Calculations on SnPb3SSe2Te (space group Pmmm) with PET-OMat-S (machine-learned potential) yield an atomic volume of 30.0 Å^3/atom.

With PET-OMAD-S (machine-learned potential), we obtain for GeScSbSe₄ (space group No. 119) an atomic volume of 24.2 Å^3/atom.

With MACE-MPA-0+D3(BJ) (machine-learned potential), we obtain for K₂HgTiTe₄ (space group No. 121) (-4.5% biaxial strain in the (001) plane) an atomic volume of 31.0 Å^3/atom.

With DFT (PBEsol), we obtain for La₄MnFe₃Si₄ (space group No. 115) (+3% biaxial strain in the (110) plane) an atomic volume of 20.2 Å^3/atom.

Calculations on PdO8ICl (space group R3) with rVV10 yield an atomic volume of 14.8 Å^3/atom.

With PET-OMat-S (machine-learned potential), we obtain for LaBiIn₂O₆ (space group No. 164) (-1.6% biaxial strain in the (0001) plane) an atomic volume of 15.7 Å^3/atom.

Calculations on CdVAsO₆ (space group No. 2) with DFT (LDA) yield an atomic volume of 11.3 Å^3/atom.

With PBE+D4, we obtain for InP (-1% biaxial strain in the (001) plane) an atomic volume of 25.3 Å^3/atom. Experimentally, unstrained InP (F-43m) has a volume of 25.41 Å³/atom (diffraction).

With DFT (r2SCAN), we obtain for LiZrNbCo (space group No. 25) an atomic volume of 15.7 Å^3/atom.

With DFT (PBEsol), we obtain for Cu₂AuSb (space group No. 216) an atomic volume of 16.3 Å^3/atom.

With DFT (PBE), we obtain for IrSi (space group No. 59) (at 8 GPa) an atomic volume of 13.4 Å^3/atom. In experiments on IrSi (Pnma) at ambient pressure, the volume is 13.99 Å³/atom (diffraction).

With DFT (r2SCAN), we obtain for CdHgZn₂S₄ (space group No. 156) an atomic volume of 22.5 Å^3/atom.

Calculations on Ca₃ZnO₄ (space group No. 166) with DFT (LDA) yield an atomic volume of 12.1 Å^3/atom.

Calculations on GeBi₂Sb₂Te₇ (space group No. 156) (-2.4% biaxial strain in the (0001) plane) with rev-vdW-DF2 yield an atomic volume of 31.8 Å^3/atom.

With PBE+D3(BJ), we obtain for ordered Si₀.₂₅Ge₀.₇₅O₂ (space group No. 71) an atomic volume of 9.3 Å^3/atom.

With DFT (PBEsol), we obtain for hexagonal CdTe an atomic volume of 34.3 Å^3/atom. Experiment gives CdTe (F-43m) a volume of 34.01 Å³/atom (diffraction).